Calculations on tetragonal uranium plutonium sulfide UPu$_4$S$_{10}$ in I4/m with DFT-HSE06 yield a calculated least direct gap of 1.10 eV.
Calculations on monoclinic C$_9$H$_{19}$ClN$_2$O$_2$S$_2$Si in Pc with DFT-HSE06 yield a calculated least direct gap of 4.83 eV and a calculated band gap with spin-orbit coupling of 4.82 eV.
Calculations on monoclinic silver manganese oxide AgMnO$_4$ in P2$_1$/c with DFT-HSE06 yield a calculated least direct gap of 1.47 eV and a calculated band gap with spin-orbit coupling of 1.42 eV.
Calculations on tetragonal cesium calcium uranium oxide Cs$_2$CaU$_2$O$_7$ in I4/mmm with r²SCAN+U yield a calculated least direct gap of 2.45 eV and a calculated band gap with spin-orbit coupling of 2.03 eV.
Calculations on Tl2SeO4 in Pnma with DFT-HSE06 yield a calculated least direct gap of 4.60 eV, a calculated band gap with spin-orbit coupling of 4.37 eV and a calculated least direct gap with spin-orbit coupling of 4.44 eV.
Calculations on trigonal lithium bismuth manganese bromide LiBiMnBr$_6$ in P$\bar{3}$1c with r²SCAN+U+rVV10 yield a calculated least direct gap of 3.63 eV and a calculated band gap with spin-orbit coupling of 2.60 eV.
With DFT-HSE06, we obtain for monoclinic potassium uranium tantalum oxide K$_2$U$_3$TaO$_{12}$ in C2/m a calculated least direct gap of 2.91 eV.
Calculations on tetragonal Cd$_2$SnGeAs$_4$ in I$\bar{4}$ with GW (G0W0@HSE06) yield a calculated least direct gap of 0.46 eV, a quasiparticle weight at valence top of 0.75 and a quasiparticle weight at conduction bottom of 0.76.
With DFT-HSE06, we obtain for pyrite-type PdN$_2$ in Pa$\bar{3}$ a calculated least direct gap of 0.20 eV, a calculated band gap with spin-orbit coupling of 0.18 eV and a calculated least direct gap with spin-orbit coupling of 0.18 eV.
With DFT-HSE06, we obtain for Na5Cr(PO4)2F2 in P-3 a calculated least direct gap of 5.27 eV.
Calculations on CuNbO3 in Pnma with DFT-HSE06 yield a calculated least direct gap of 1.47 eV and a calculated band gap with spin-orbit coupling of 1.40 eV. When CuNbO3 (C2/m) is measured, the smallest direct gap is 2.09 eV (powder, diffuse reflectance). When CuNbO3 (C2/m) is measured, the band gap is 2.0 eV.
With DFT-HSE06, we obtain for rhombohedral potassium zinc phosphide K$_4$ZnP$_2$ in R$\bar{3}$m a calculated least direct gap of 1.76 eV and a calculated band gap with spin-orbit coupling of 1.69 eV.
Calculations on TlNdBr4 in C2/c with DFT-HSE06 (remark: 4f levels left out) yield a calculated least direct gap of 4.62 eV, a calculated band gap with spin-orbit coupling of 4.39 eV and a calculated least direct gap with spin-orbit coupling of 4.57 eV.
With DFT-HSE06, we obtain for monoclinic barium strontium ruthenium oxide Ba$_3$SrRu$_2$O$_9$ in C2/c a calculated least direct gap of 2.81 eV.
Calculations on conichalcite (CaCu(AsO$_4$)(OH)) with DFT-HSE06 yield a calculated least direct gap of 4.00 eV.
Calculations on double perovskite Ba$_2$ScTaO$_6$ in Fm$\bar{3}$m with GW (G0W0@r²SCAN) yield a calculated least direct gap of 5.21 eV, a quasiparticle weight at valence top of 0.76, a quasiparticle weight at conduction bottom of 0.81, a calculated band gap with spin-orbit coupling of 5.14 eV and a calculated least direct gap with spin-orbit coupling of 5.14 eV. In the lab, Ba2ScTaO6 (Fm-3m) shows a band gap of 4.66 eV (powder, diffuse reflectance).
With DFT-HSE06, we obtain for monoclinic TcO$_3$F in P2$_1$/c a calculated least direct gap of 3.98 eV and a calculated band gap with spin-orbit coupling of 3.87 eV.
With DFT-HSE06, we obtain for monoclinic strontium titanium tin oxide Sr$_2$TiSnO$_6$ in C2/m a calculated least direct gap of 4.69 eV, a calculated band gap with spin-orbit coupling of 4.69 eV and a calculated least direct gap with spin-orbit coupling of 4.69 eV.
Calculations on monoclinic manganese gallium bromide MnGa$_2$Br$_8$ in C2/m with r²SCAN+U+rVV10 yield a calculated least direct gap of 3.22 eV.
Calculations on monoclinic C$_{32}$H$_{24}$N$_2$O$_2$ in C2 with DFT-HSE06 yield a calculated least direct gap of 2.96 eV and a calculated band gap with spin-orbit coupling of 2.96 eV.
With DFT-HSE06, we obtain for orthorhombic (NH$_4$)$_2$BeF$_4$ in Pnma a calculated least direct gap of 9.07 eV and a calculated band gap with spin-orbit coupling of 9.07 eV.
With r²SCAN+U, we obtain for monoclinic copper manganese chloride Cu$_2$MnCl$_6$ in P2$_1$/c a calculated least direct gap of 0.33 eV.
Calculations on triclinic rubidium cobalt oxide Rb$_4$CoO$_4$ in P$\bar{1}$ with r²SCAN+U yield a calculated least direct gap of 2.09 eV.
With DFT-HSE06, we obtain for monoclinic copper tungsten oxide CuWO$_4$ in P2$_1$/c a calculated least direct gap of 2.22 eV and a calculated band gap with spin-orbit coupling of 2.21 eV. As measured, CuWO4 (phase not stated) has a band gap of 2.3 eV (approximate, n-type).